Computed values

crystal, space group, system, functional, remark, result, observed
BeHg3S3Se, R3m, -, PET-OMAD-S (machine-learned potential), -, shear modulus (Hill average) 14.67 GPa; Young's modulus (Hill average) 40.62 GPa; elastic constant C11 68.65 GPa; elastic constant C12 45.28 GPa; elastic constant C13 48.37 GPa; elastic constant C33 127.4 GPa, -
SiSn, Imm2, "(001) biaxial strain, ε∥ = +2.4%, ε⊥ = 0", DFT-PBE, -, mean distance to the nearest neighbour 2.612 Å; shortest distance from Si to its first shell of neighbours 2.512 Å; longest distance from Si to its first shell of neighbours 2.673 Å, -
Nb3TiN4, P-6m2, -, PET-OMat-S (machine-learned potential), -, elastic constant C44 174.3 GPa, -
GaAl2Sb3, Imm2, +1.5% uniaxial strain along [010], DFT-PBEsol, -, lowest optical phonon at the zone centre (negative if imaginary) 58.21 cm⁻¹, -
BST50 (BaSrTi2O6), Pm, uniaxial strain ε = -3% along [100], DFT-HSE06, -, calculated band gap 3.3 eV, "Ba0.5Sr0.5TiO3 (alloy, Pm-3m): optical gap 3.05 eV (film, spin-coated at 5500 rpm on Si(100), annealed 850 C, reflectance Tauc plot)"
AsCrS4, -, ultrathin sheet, DFT-r2SCAN, not the ground state, lattice constant a 7.293 Å; lattice constant b 11.30 Å; mean distance to the nearest neighbour 2.213 Å; height between the outermost atoms 3.667 Å; shortest distance from S to its first shell of neighbours 2.145 Å; longest distance from S to its first shell of neighbours 2.459 Å, -
SrNb2C2, P2/m, -1% biaxial strain in the (010) plane, SevenNet-l3i5 (machine-learned potential), -, "energy relative to the unstrained cell 2.744 meV/atom; mean in-plane stress, positive in tension -2.483 GPa", -
bismuth chloride (BiCl3), -, "ultrathin sheet, +0.8% in-plane uniaxial strain perpendicular to the shortest lattice vector", DFT (LDA), doubtful, hole mass (harmonic mean over directions) 3.175 m_e, -
sodium niobate (NaNbO3), R3m, "(0001) biaxial strain, ε = +1.5%", DFT-PBE, -, volume 13 Å³ per atom, unstrained NaNbO3 (Pbcm): volume 11.89 Å³/atom (diffraction)
magnesium titanate (MgTiO3), P4mm, -, MACE-MPA-0 (machine-learned potential), -, volume 13 Å³ per atom, MgTiO3 (R-3): volume 10.25 Å³/atom (diffraction)
O8Ti3Zr, Cm, "(100) biaxial strain, ε∥ = +2.4%, ε⊥ = 0", DFT-PBE, doubtful, electron effective mass 2.63 electron masses, -
Mo2Se3Te, Pmn2_1, -, DFT (LDA), doubtful: it includes the strain energy of another functional's geometry, formation energy -0.6 eV per atom, -